{"compound": "rhombohedral Bi2Se3", "space_group": "R-3m, #166", "system": "Sc-on-Bi substitution (Sc_Bi), with 7.14% scandium", "experiment": "undoped Bi2Se3 (tetradymite, R-3m): band gap = 0.27 eV (298 K)", "method": "DD-r²SCANH+SOC", "calculated largest energy gap near the Fermi level [eV]": 0.524, "calculated energy separation between the highest filled and lowest empty states [eV]": 0.524}
{"compound": "Cu2CdGeS2Te2", "space_group": "C2, #5", "system": "Zn-on-Cd substitution (Zn_Cd), 1/4 substitution", "method": "DSH", "calculated largest energy gap near the Fermi level [eV]": 1.281, "calculated energy separation between the highest filled and lowest empty states [eV]": 1.281}
{"compound": "Al8P7As", "space_group": "Amm2, #38", "system": "Pb-on-Al substitution (Pb_Al) (site 6 of 6), 1/16 substitution", "method": "HSE", "calculated largest energy gap near the Fermi level [eV]": 1.254, "calculated energy separation between the highest filled and lowest empty states [eV]": 0.000}
{"compound": "Zn3WN4", "space_group": "Pmn2_1, #31", "system": "Mo-on-W substitution (Mo_W), 1/4 substitution", "experiment": "undoped Zn3WN4 (Pmn21): band gap = 4.0 eV (powder, diffuse reflectance)", "method": "DSH", "calculated largest energy gap near the Fermi level [eV]": 4.042, "calculated energy separation between the highest filled and lowest empty states [eV]": 4.042}
{"compound": "Mg7PTe8", "space_group": "Cm, #8", "system": "dopants far apart", "method": "HSE", "calculated largest energy gap near the Fermi level [eV]": 1.120, "calculated energy separation between the highest filled and lowest empty states [eV]": 1.120, "pair binding energy (negative = bound) [eV]": -0.170}
{"compound": "Ga2SSe2", "space_group": "I4_1md, #109", "system": "Si-on-Ga substitution (Si_Ga), 1/12 substitution", "method": "DFT-LDA", "calculated largest energy gap near the Fermi level [eV]": 1.175, "calculated energy separation between the highest filled and lowest empty states [eV]": 0.000}
{"compound": "Zn5SSe3Te", "space_group": "R3m, #160", "method": "GGA-PBEsol", "calculated largest energy gap near the Fermi level [eV]": 0.329, "calculated energy separation between the highest filled and lowest empty states [eV]": 0.329}
{"compound": "HfO2", "space_group": "P4_2/nmc, #137", "experiment": "HfO2 (monoclinic, P21/c): band gap = 5.8 eV", "method": "PBEsol+U", "calculated largest energy gap near the Fermi level [eV]": 4.570, "calculated energy separation between the highest filled and lowest empty states [eV]": 4.570}